With Boltzmann equation in the hybrid HSE06, we obtain for chalcopyrite cadmium tin arsenide (I-42d) (temperature: 300) a HSE06-BTE ⟨κ_l⟩ at room temperature of 9.29 W m-1 K-1, a LTC in the most thermally resistive direction at room temperature from the phonon Boltzmann equation at the HSE06 level of 9.26 W m-1 K-1, a HSE06 Boltzmann-transport lattice thermal conductivity anisotropy (highest/lowest direction) at room temperature of 1.01, a HSE06-BTE average phonon linewidth normalized by frequency at room temperature of 1.31 % and an off-diagonal share of the lattice thermal conductivity at room temperature in an HSE06 BTE calculation of 1.34 %. As measured, it has a thermal conductivity of 4 W/(m K) (chalcopyrite, 300 K). Calculations on LiSrB₃S₆ (Cc) with r2SCAN+rVV10 yield a heat of formation of -1.04 eV atom⁻¹. Calculations on KLiTe (P4/nmm) with r2SCAN yield an average volume per atom of 30.1 Å^3/atom. In experiments on it, the volume is 30.12 Å³/atom (diffraction). Calculations on orthorhombic thulium orthochromite with r2SCAN yield a heat of formation of -3.27 eV atom⁻¹.